First-principles data

DFT-PBEsol run on Ce2AsCl2I [P4mm, no. 99], uniaxial strain ε = +2% along [001] finished: length of lattice vector a = 4.321 Å, c lattice constant = 8.050 Å, calculated density = 6.109 g/cc, avg. NN distance rNN = 2.990 Å, shortest Cl–neighbor distance in the first coordination shell = 2.909 Å, maximum first-shell bond length around chlorine = 3.056 Å
DFT (r2SCAN) run on LuLa3Mg2O8 [Amm2, no. 38] finished: length of lattice vector a = 5.456 Å, b-axis lattice constant = 5.452 Å, c lattice constant = 12.29 Å, calculated density = 6.981 g/cc, avg. NN distance rNN = 2.087 Å
DFT (r2SCAN) run on RhNiV2 [Cmcm, no. 63], uniaxial strain ε = +1% along [100] finished: length of lattice vector a = 5.894 Å, b-axis lattice constant = 6.437 Å, c lattice constant = 5.343 Å, calculated density = 8.633 g/cc, avg. NN distance rNN = 2.474 Å, shortest V–neighbor distance in the first coordination shell = 2.371 Å
DFT-PBEsol run on PdCo [R-3m, no. 166], external pressure of 6 GPa finished: length of lattice vector a = 2.615 Å, c lattice constant = 12.57 Å, calculated density = 11.07 g/cc, avg. NN distance rNN = 2.582 Å, shortest Pd–neighbor distance in the first coordination shell = 2.582 Å, maximum first-shell bond length around palladium = 2.615 Å
DFT (r2SCAN) run on Ti3Te4 [C2/m, no. 12] finished: length of lattice vector a = 14.37 Å, b-axis lattice constant = 3.844 Å, c lattice constant = 7.088 Å, calculated density = 6.375 g/cc, avg. NN distance rNN = 2.755 Å, conventional unit-cell parameter β = 119.5 degrees
DFT-PBEsol run on Eu2AgAuAs2 [P-6m2] finished: length of lattice vector a = 4.442 Å, c lattice constant = 7.851 Å, calculated density = 9.391 g/cc, avg. NN distance rNN = 2.785 Å, shortest Eu–neighbor distance in the first coordination shell = 3.225 Å, maximum first-shell bond length around europium = 3.234 Å
DFT-PBEsol run on La2NiCuGe2 [P-6m2], +1% biaxial strain in the (0001) plane finished: length of lattice vector a = 4.202 Å, c lattice constant = 8.291 Å, calculated density = 7.141 g/cc, avg. NN distance rNN = 2.667 Å, shortest Ge–neighbor distance in the first coordination shell = 2.426 Å, maximum first-shell bond length around germanium = 2.426 Å
DFT (r2SCAN) run on AgNiPt4 [P4/mmm, no. 123], ferromagnetic configuration finished: length of lattice vector a = 2.756 Å, c lattice constant = 11.75 Å, calculated density = 17.61 g/cc, avg. NN distance rNN = 2.678 Å
r²SCAN+D3(BJ) run on C6H4BrNO [P2_1, no. 4], external pressure of 1 GPa (remark: doubtful: this method may have relaxed the cell to another structure than the given one) finished: length of lattice vector a = 7.303 Å, c lattice constant = 11.08 Å; vs lab value: C6H4BrNO (P21): a = 6.436, b = 3.837, c = 12.878 Å (single crystal, 100 K, single-crystal diffraction, on the paper's own axes)
DFT (r2SCAN) run on Au2ScYSi2 [P3m1, no. 156] finished: length of lattice vector a = 4.282 Å, c lattice constant = 7.197 Å, calculated density = 8.486 g/cc, avg. NN distance rNN = 2.648 Å, shortest Y–neighbor distance in the first coordination shell = 2.948 Å, maximum first-shell bond length around yttrium = 3.612 Å
DFT (r2SCAN) run on CaV4O10 [Pmm2], no spin finished: length of lattice vector a = 3.611 Å, b-axis lattice constant = 11.30 Å, c lattice constant = 4.633 Å, calculated density = 3.548 g/cc, avg. NN distance rNN = 1.776 Å
DFT-PBEsol run on CaFePtSi2 [I-4m2] finished: length of lattice vector a = 3.984 Å, c lattice constant = 9.960 Å, calculated density = 7.292 g/cc, avg. NN distance rNN = 2.496 Å
DFT-PBEsol run on Ni5Fe4 [I4/m, no. 87], external pressure of 10 GPa finished: length of lattice vector a = 8.511 Å, c lattice constant = 2.581 Å, calculated density = 9.183 g/cc, avg. NN distance rNN = 2.388 Å, shortest Ni–neighbor distance in the first coordination shell = 2.382 Å, maximum first-shell bond length around nickel = 2.832 Å
r²SCAN+D3(BJ) run on C22H10Cl4N2 [P-1, no. 2] finished: length of lattice vector a = 7.199 Å, b-axis lattice constant = 8.603 Å, c lattice constant = 8.775 Å, calculated density = 1.601 g/cc, avg. NN distance rNN = 1.239 Å, shortest H–neighbor distance in the first coordination shell = 1.083 Å
HSE06+D3 run on C13H10N4O5 [C2], -3% biaxial strain in the (010) plane finished: length of lattice vector a = 20.17 Å, b-axis lattice constant = 4.808 Å, c lattice constant = 6.521 Å, calculated density = 1.651 g/cc, avg. NN distance rNN = 1.146 Å, shortest C–neighbor distance in the first coordination shell = 1.078 Å; vs lab value: C13H10N4O5 (C2): a = 20.95, b = 4.712, c = 6.715 Å (single crystal, single-crystal X-ray diffraction, on the paper's own axes)
DFT-PBEsol run on TiVO4 [Pmc21], -0.75% biaxial strain in the (001) plane finished: length of lattice vector a = 3.752 Å, b-axis lattice constant = 8.648 Å, c lattice constant = 5.821 Å, calculated density = 2.862 g/cc, avg. NN distance rNN = 1.809 Å, shortest V–neighbor distance in the first coordination shell = 1.728 Å
r²SCAN+D3(BJ) run on Bi2Hg3S2Cl8 [C2/m, no. 12] finished: length of lattice vector a = 13.03 Å, b-axis lattice constant = 7.427 Å, c lattice constant = 9.290 Å, calculated density = 5.681 g/cc, avg. NN distance rNN = 2.588 Å, conventional unit-cell parameter β = 117.2 degrees; vs lab value: a = 12.938, b = 7.383, c = 9.261 Å (on the paper's own axes); Bi2Hg3S2Cl8 (monoclinic): density 5.744 g/cm³ (calculated from X-ray cell)
DFT-PBEsol run on Cu3Ti2 [I4/mmm, no. 139], -0.5% isotropic strain within the (001) plane finished: length of lattice vector a = 3.075 Å, c lattice constant = 14.10 Å, calculated density = 7.134 g/cc, avg. NN distance rNN = 2.568 Å, shortest Cu–neighbor distance in the first coordination shell = 2.507 Å, maximum first-shell bond length around copper = 3.075 Å; vs lab value: unstrained Cu3Ti2 (I4/mmm): a = 3.14, c = 13.962 Å (diffraction)
DFT (r2SCAN) run on KNCO [R3m] finished: length of lattice vector a = 4.150 Å, c lattice constant = 15.94 Å, calculated density = 1.700 g/cc, avg. NN distance rNN = 1.595 Å
DFT (r2SCAN) run on In3GaNAs3 [R3m], at 4 GPa finished: length of lattice vector a = 3.989 Å, c lattice constant = 39.77 Å, calculated density = 5.934 g/cc, avg. NN distance rNN = 2.395 Å
DFT (r2SCAN) run on Zr5NiZn4 [P4/mmm], +1.6% biaxial strain in the (001) plane finished: length of lattice vector a = 3.347 Å, c lattice constant = 16.17 Å, calculated density = 7.117 g/cc, avg. NN distance rNN = 2.856 Å, shortest Ni–neighbor distance in the first coordination shell = 2.806 Å, maximum first-shell bond length around nickel = 2.806 Å
DFT (r2SCAN) run on RbSbV2O6 [I-42m, no. 121], external pressure of 3 GPa finished: length of lattice vector a = 5.388 Å, c lattice constant = 7.735 Å, calculated density = 5.992 g/cc, avg. NN distance rNN = 2.048 Å, shortest Rb–neighbor distance in the first coordination shell = 2.626 Å, maximum first-shell bond length around rubidium = 2.855 Å
DFT (r2SCAN) run on B20 CoSi [P213], -1% uniaxial strain along [111] finished: length of lattice vector a = 4.377 Å, calculated density = 6.896 g/cc, avg. NN distance rNN = 2.291 Å, shortest Si–neighbor distance in the first coordination shell = 2.275 Å, maximum first-shell bond length around silicon = 2.723 Å, mean strain normal to the load axis = 0.271 %; vs lab value: unstrained CoSi (B20, P213): a = 4.444 Å; unstrained CoSi (P213): density 6.582 g/cm³ (X-ray)
DFT (r2SCAN) run on GaAl4NP4 [Imm2, no. 44], uniaxial strain ε = -1% along [001] finished: length of lattice vector a = 3.750 Å, b-axis lattice constant = 18.83 Å, c lattice constant = 5.144 Å, calculated density = 2.885 g/cc, avg. NN distance rNN = 2.185 Å, shortest Ga–neighbor distance in the first coordination shell = 2.171 Å
DFT (r2SCAN) run on Mo2NiPt [Pmm2], at 6 GPa finished: length of lattice vector a = 2.669 Å, b-axis lattice constant = 4.326 Å, c lattice constant = 4.795 Å, calculated density = 13.37 g/cc, avg. NN distance rNN = 2.656 Å, shortest Mo–neighbor distance in the first coordination shell = 2.661 Å
DFT (r2SCAN) run on AlGa2N2P [Imm2, no. 44], +1% isotropic strain within the (010) plane finished: length of lattice vector a = 3.429 Å, b-axis lattice constant = 10.08 Å, c lattice constant = 4.841 Å, calculated density = 4.472 g/cc, avg. NN distance rNN = 1.994 Å, shortest Ga–neighbor distance in the first coordination shell = 1.977 Å
DFT (r2SCAN) run on W3MoSi8 [Cmmm], +1.2% biaxial strain in the (010) plane finished: length of lattice vector a = 6.504 Å, b-axis lattice constant = 15.55 Å, c lattice constant = 3.249 Å, calculated density = 8.815 g/cc, avg. NN distance rNN = 2.577 Å, shortest Si–neighbor distance in the first coordination shell = 2.559 Å
hybrid DFT (HSE06) run on WBa3O6 [Fm-3m, no. 225], external pressure of 15 GPa finished: length of lattice vector a = 8.522 Å, calculated density = 7.425 g/cc, avg. NN distance rNN = 2.160 Å, shortest W–neighbor distance in the first coordination shell = 1.882 Å, maximum first-shell bond length around tungsten = 1.882 Å, (V − V0)/V0 = -10.32 %
hybrid DFT (HSE06) run on anhydrous phase B (Mg14Si5O24), +2% isotropic strain within the (001) plane finished: length of lattice vector a = 10.26 Å, b-axis lattice constant = 14.47 Å, c lattice constant = 5.809 Å, calculated density = 3.331 g/cc, avg. NN distance rNN = 1.826 Å, shortest Mg–neighbor distance in the first coordination shell = 2.012 Å; vs lab value: Mg14Si5O24 (Pbam): a = 10.048, b = 14.178, c = 5.868 Å (diffraction, on the paper's own axes); unstrained Mg14Si5O24 (anhydrous B, Pbam): density 3.435 g/cm³ (from X-ray cell)
DFT (r2SCAN) run on orthorhombic BaSi2 [Pnma], +1.5% biaxial strain in the (010) plane finished: length of lattice vector a = 9.177 Å, b-axis lattice constant = 6.681 Å, c lattice constant = 11.77 Å, calculated density = 3.562 g/cc, avg. NN distance rNN = 2.739 Å, shortest Si–neighbor distance in the first coordination shell = 2.389 Å; vs lab value: BaSi2 (Pnma): a = 8.92, b = 6.75, c = 11.57 Å (diffraction, on the paper's own axes); unstrained BaSi2 (orthorhombic BaSi2 type, Pnma): density 3.54 g/cm³
DFT-PBEsol run on PtPd4Mn [C2/m, no. 12] finished: length of lattice vector a = 4.739 Å, b-axis lattice constant = 8.194 Å, c lattice constant = 4.736 Å, calculated density = 12.94 g/cc, avg. NN distance rNN = 2.718 Å, conventional unit-cell parameter β = 109.4 degrees
DFT-PBEsol run on USiS [P4/nmm, no. 129], +0.8% isotropic strain within the (001) plane finished: length of lattice vector a = 3.741 Å, c lattice constant = 7.806 Å, calculated density = 9.064 g/cc, avg. NN distance rNN = 2.665 Å, shortest S–neighbor distance in the first coordination shell = 2.675 Å, maximum first-shell bond length around sulfur = 2.745 Å; vs lab value: unstrained USiS (tetragonal, P4/nmm): a = 3.767, c = 8.285 Å, density 8.42 g/cm³ (calculated from X-ray cell)